{"compound": "tetragonal BiLi3Nd2O12Te2", "space_group": "I4_1/acd", "method": "r²SCAN", "volume [Å^3/atom]": 12}
{"compound": "rhombohedral AsCuKZn", "space_group": "R3m", "method": "r2SCAN+rVV10", "volume [Å^3/atom]": 23}
{"compound": "monoclinic O7SnTi3", "space_group": "P2_1/m", "method": "r²SCAN", "volume [Å^3/atom]": 12}
{"compound": "rhombohedral Ni17O24Se2Zn", "space_group": "R-3m", "method": "r2SCAN+U", "volume [Å^3/atom]": 10}
{"compound": "ScBr3", "space_group": "R-3c", "method": "r²SCAN", "volume [Å^3/atom]": 29}
{"compound": "Re2C", "space_group": "P63/mmc", "method": "r²SCAN", "volume [Å^3/atom]": 12}
{"compound": "orthorhombic ordered K0.5Na0.5GaSb4", "space_group": "Pmn2_1", "method": "r2SCAN+rVV10", "volume [Å^3/atom]": 31}
{"compound": "CdPt3O7", "space_group": "R-3", "method": "r²SCAN", "volume [Å^3/atom]": 13}
{"compound": "orthorhombic Cs2PtSn2Te9Tl2", "space_group": "Fmmm", "method": "r2SCAN+rVV10", "volume [Å^3/atom]": 35}
{"compound": "In7SnO12", "space_group": "R-3", "method": "r²SCAN", "volume [Å^3/atom]": 13}
{"compound": "orthorhombic InPRh2", "space_group": "Pmmn", "method": "r²SCAN", "volume [Å^3/atom]": 16}
{"compound": "tetragonal Ge2MgTb2", "space_group": "P4/mbm", "method": "r²SCAN", "volume [Å^3/atom]": 22}
{"compound": "orthorhombic Ga2Sb4SiZn", "space_group": "P222_1", "method": "HSE06+D3", "volume [Å^3/atom]": 27}
{"compound": "monoclinic Bi3I6Te2Tl", "space_group": "C2", "method": "optB86b-vdW", "volume [Å^3/atom]": 42}
{"compound": "orthorhombic CdO3V", "space_group": "Cmcm", "method": "r2SCAN+U", "volume [Å^3/atom]": 16, "experiment": "CdO3V (Pnma): volume 13.39 Å³/atom (diffraction)"}
{"compound": "hexagonal As2NiZr2", "space_group": "P6_3/mmc", "method": "r²SCAN", "volume [Å^3/atom]": 18}